When Pb2STe2Zn (space group P3m1, #156) is calculated with DFT-PBE (remark: without LO-TO splitting), the highest zone-center phonon is 218 cm-1.

When AlAsPSb (space group P3m1, #156) is calculated with DFT-PBEsol (remark: without LO-TO splitting), the highest zone-center phonon is 474 cm-1.

We ran DFT-PBEsol on tantalum niobium selenide (TaNbSe8) (space group P422, #89) (remark: without LO-TO splitting) and found that its highest zone-center phonon is 264 cm-1.

When Ba2ZnAsBi (space group Ima2) is calculated with MACE-MPA-0 (machine-learned potential) (remark: without LO-TO splitting), the highest zone-center phonon is 156 cm-1.

We ran DFT (LDA) on B2NP (space group P3m1, #156) (+1% uniaxial strain along [1-100]) (remark: without LO-TO splitting) and found that its highest zone-center phonon is 1008 cm-1.

We ran PET-OMat-S (machine-learned potential) on Na2O (space group Pn-3m) (remark: without LO-TO splitting) and found that its highest zone-center phonon is 419 cm-1.

We ran DFT-PBEsol on copper iron hydride (Cu2FeH6) (space group Fm-3m, #225) (remark: without LO-TO splitting) and found that its highest zone-center phonon is 1921 cm-1.

We ran MACE-MPA-0 (machine-learned potential) on niobium tantalum carbide (NbTaC2) (space group P4/mmm, #123) (remark: without LO-TO splitting) and found that its highest zone-center phonon is 538 cm-1.

We ran DFT-PBEsol on AuPdSbSn (space group P3m1, #156) (remark: without LO-TO splitting) and found that its highest zone-center phonon is 187 cm-1.

We ran rVV10 on CaSe2 (space group I4/mmm) (+3% uniaxial strain along [001], other dimensions held) (remark: without LO-TO splitting) and found that its highest zone-center phonon is 234 cm-1.

We ran PET-MAD-S 1.6 (machine-learned potential) on indium gallium sulfide (In3GaS4) (space group Cmmm, #65) (remark: without LO-TO splitting) and found that its highest zone-center phonon is 232 cm-1.

We ran PET-OMat-S (machine-learned potential) on AlAs3Ga6Sb4 (space group R3m, #160) (remark: without LO-TO splitting) and found that its highest zone-center phonon is 349 cm-1.

When S2SeZn3 (space group P3m1, #156) (-1.2% biaxial strain in the (11-20) plane) is calculated with DFT-PBE (remark: without LO-TO splitting), the highest zone-center phonon is 325 cm-1.

We ran DFT-PBE on BaIPPb (space group Pmm2, #25) (remark: without LO-TO splitting) and found that its highest zone-center phonon is 248 cm-1.

When gallium aluminum arsenide (Ga3AlAs4) (space group P3m1, #156) (+1.2% uniaxial strain along [0001]) is calculated with DFT (r2SCAN) (remark: without LO-TO splitting), the highest zone-center phonon is 365 cm-1.

When TiTaCo3Al3 (space group Pmm2) is calculated with MACE-MPA-0 (machine-learned potential) (remark: without LO-TO splitting), the highest zone-center phonon is 389 cm-1.

We ran DFT-PBE on B2 AlPd (remark: without LO-TO splitting) and found that its highest zone-center phonon is 224 cm-1.

We ran PET-OMAD-S (machine-learned potential) on Cd4SSe2Te (space group P3m1, #156) (-2% biaxial strain in the (0001) plane) (remark: without LO-TO splitting) and found that its highest zone-center phonon is 272 cm-1.

We ran MACE-MPA-0 (machine-learned potential) on GeOScTa (space group P-6m2, #187) (remark: without LO-TO splitting) and found that its highest zone-center phonon is 424 cm-1.

We ran vdW-DF-cx on BrNbP (space group P-6m2, #187) (remark: without LO-TO splitting) and found that its highest zone-center phonon is 300 cm-1.

When antiperovskite Ca3SnO (space group Pm-3m) (+0.75% biaxial strain in the (001) plane) is calculated with optB86b-vdW (remark: without LO-TO splitting), the highest zone-center phonon is 312 cm-1.

We ran DFT-PBE on lithium copper oxide (LiCuO) (space group I4/mmm, #139) (remark: without LO-TO splitting) and found that its highest zone-center phonon is 592 cm-1.

When 2H-copper(I) gallium oxide is calculated with PET-OMAD-S (machine-learned potential) (remark: without LO-TO splitting), the highest zone-center phonon is 745 cm-1. Experimentally, CuGaO2 (rhombohedral delafossite, R-3m) has a highest zone-centre phonon of 729 cm⁻¹ (Raman spectroscopy).

We ran PW91 on wurtzite GeSi (remark: without LO-TO splitting) and found that its highest zone-center phonon is 399 cm-1. Measurements on Si0.5Ge0.5 (diamond-type random alloy, Fd-3m) find a highest zone-centre phonon of 490 cm⁻¹ (film, 300 K, Raman scattering).

We ran SevenNet-0 (machine-learned potential) on GePt4Si3 (space group Pmc2_1, #26) (remark: without LO-TO splitting) and found that its highest zone-center phonon is 369 cm-1.

When OSSn (space group P2_13, #198) is calculated with DFT (LDA) (remark: without LO-TO splitting), the highest zone-center phonon is 529 cm-1.

We ran DFT-PBEsol on indium gallium aluminum phosphide (In2GaAl2P5) (space group R3m, #160) (remark: without LO-TO splitting) and found that its highest zone-center phonon is 450 cm-1.

When C2HfN2Zr3 (space group Pmm2, #25) is calculated with PET-OMat-S (machine-learned potential) (remark: without LO-TO splitting), the highest zone-center phonon is 582 cm-1.

We ran DFT-PBEsol on magnesium cadmium mercury sulfide (MgCdHgS3) (space group P3m1, #156) (remark: without LO-TO splitting) and found that its highest zone-center phonon is 345 cm-1.

When CN2NbW2 (space group Pm, #6) is calculated with MACE-MPA-0 (machine-learned potential) (remark: without LO-TO splitting), the highest zone-center phonon is 616 cm-1.

When Sn4PbSi3 (space group Pmm2) is calculated with PET-OMat-S (machine-learned potential) (remark: without LO-TO splitting), the highest zone-center phonon is 352 cm-1.

When In4Al2N3As3 (space group Pmm2) is calculated with PET-OMAD-S (machine-learned potential) (remark: without LO-TO splitting), the highest zone-center phonon is 511 cm-1.